DFT results

[PBEsol] MnP-type nickel monogermanide, +3% biaxial strain in (001), no Poisson relaxation: density of states within about 0.2 eV of the Fermi energy = 0.310 states/eV per atom, strain-induced change in total energy = 24.57 meV per atom, mean in-plane normal stress in the tension-positive convention = 9.429 GPa
[PBEsol] SrPt2As2 (P4/nmm), +1.5% biaxial strain in the (001) plane: density of states within about 0.2 eV of the Fermi energy = 0.601 states/eV per atom, strain-induced change in total energy = 3.256 meV per atom, mean in-plane normal stress in the tension-positive convention = 1.571 GPa
[PBEsol] SnTe (Pm-3m): density of states within about 0.2 eV of the Fermi energy = 0.647 states/eV per atom, Fermi velocity averaged over the Fermi surface = 8.308 10⁵ m/s, polycrystalline shear modulus in the Voigt-Reuss-Hill approximation = 12.53 GPa, Young's modulus E in the Hill approximation = 34.75 GPa, energy difference ΔE vs. the rock salt (B1) structure = 198.0 meV per atom, Poisson's ratio (Hill) = 0.387; vs measured: SnTe (Fm-3m): shear modulus 20.8 GPa (isotropic average of measured elastic constants), Young's modulus 51.2 GPa (ultrasonic pulse echo), Poisson's ratio 0.3 (ultrasonic pulse echo)
[LDA] ordered Hf0.5Zr0.5N (#123), biaxial ε_∥ = -3%, (001) plane: density of states within about 0.2 eV of the Fermi energy = 0.285 states/eV per atom, Fermi velocity averaged over the Fermi surface = 10.51 10⁵ m/s, strain-induced change in total energy = 51.59 meV per atom, mean in-plane normal stress in the tension-positive convention = -25.77 GPa
[r²SCAN+D3(BJ)] copper(I) gallium oxide (#107), pressure: 12 GPa (remark: doubtful: the average over energy may be far from the value at the Fermi level itself, and can even change the other way): density of states within about 0.2 eV of the Fermi energy = 0.262 states/eV per atom
[PW91] Ni2NBr (P3m1): density of states within about 0.2 eV of the Fermi energy = 1.054 states/eV per atom
[r²SCAN] NbMoS3Se (P3m1), at 2 GPa: density of states within about 0.2 eV of the Fermi energy = 0.436 states/eV per atom
[PBEsol] In3AuSn (#8), in the unit cell of In3CuSn (remark: doubtful: the k-mesh, or the interpolation on it, may be too coarse): density of states within about 0.2 eV of the Fermi energy = 0.361 states/eV per atom
[revTPSS] PdNiB2 (#31): density of states within about 0.2 eV of the Fermi energy = 0.371 states/eV per atom
[PBEsol] epsilon-titanium(II) hydride (#139): density of states within about 0.2 eV of the Fermi energy = 0.381 states/eV per atom
[PW91] K2Al3Ga3 (R3m), on the lattice of K2In3Ga3: density of states within about 0.2 eV of the Fermi energy = 0.310 states/eV per atom
[PBE] face-centered cubic palladium: density of states within about 0.2 eV of the Fermi energy = 2.246 states/eV per atom, Fermi velocity averaged over the Fermi surface = 2.769 10⁵ m/s, polycrystalline shear modulus in the Voigt-Reuss-Hill approximation = 47.23 GPa, Young's modulus E in the Hill approximation = 129.5 GPa, C11 = 202.7 GPa, C12 = 150.0 GPa; vs measured: shear modulus 43 GPa (polycrystal, 298 K, coarse-grained, ultrasonic), Young's modulus 117 GPa (fcc), C11 234.1 GPa (fcc, 0 K), C12 176.1 GPa (fcc)
[AM05] CoNiSnSi (#99), -1.5% biaxial strain in (001), no Poisson relaxation (remark: doubtful): density of states within about 0.2 eV of the Fermi energy = 0.534 states/eV per atom
[rSCAN] TiWIr3Ni3 (#25): density of states within about 0.2 eV of the Fermi energy = 0.549 states/eV per atom
[LDA] CoAgGe2 (#31), pressure: 3 GPa: density of states within about 0.2 eV of the Fermi energy = 0.384 states/eV per atom
[vdW-DF-cx] hexagonal titanium diboride: density of states within about 0.2 eV of the Fermi energy = 0.128 states/eV per atom
[r²SCAN] AgInO3 (#160): density of states within about 0.2 eV of the Fermi energy = 0.267 states/eV per atom
[LAK] La3InC (Pm-3m): density of states within about 0.2 eV of the Fermi energy = 0.513 states/eV per atom
[PBEsol] PbHg3SeTe3 (#123), pressure: 4.5 GPa (remark: doubtful): density of states within about 0.2 eV of the Fermi energy = 0.418 states/eV per atom
[BLYP] V2SnGe (Pmmm), at 12 GPa: density of states within about 0.2 eV of the Fermi energy = 0.802 states/eV per atom, Fermi velocity averaged over the Fermi surface = 3.774 10⁵ m/s
[revPBE+SOC] columbium (#229): density of states within about 0.2 eV of the Fermi energy = 1.475 states/eV per atom, Fermi velocity averaged over the Fermi surface = 5.716 10⁵ m/s
[TPSS] Ni5Ga3 (#65): density of states within about 0.2 eV of the Fermi energy = 0.469 states/eV per atom
[PBE] β-molybdenum digermanide: density of states within about 0.2 eV of the Fermi energy = 0.225 states/eV per atom, Fermi velocity averaged over the Fermi surface = 3.985 10⁵ m/s
[PBE] BaRh2P2 (#139): density of states within about 0.2 eV of the Fermi energy = 0.691 states/eV per atom, free-carrier plasma energy averaged over all directions = 4.159 eV, in-plane Drude plasma frequency = 4.327 eV, Drude plasma frequency for light polarized along c = 3.799 eV, direction-averaged resistivity scaling figure of merit (ρ_0λ) = 13.57 10⁻¹⁶ Ω m², product of resistivity and electron mean free path in the ab plane = 12.33 10⁻¹⁶ Ω m²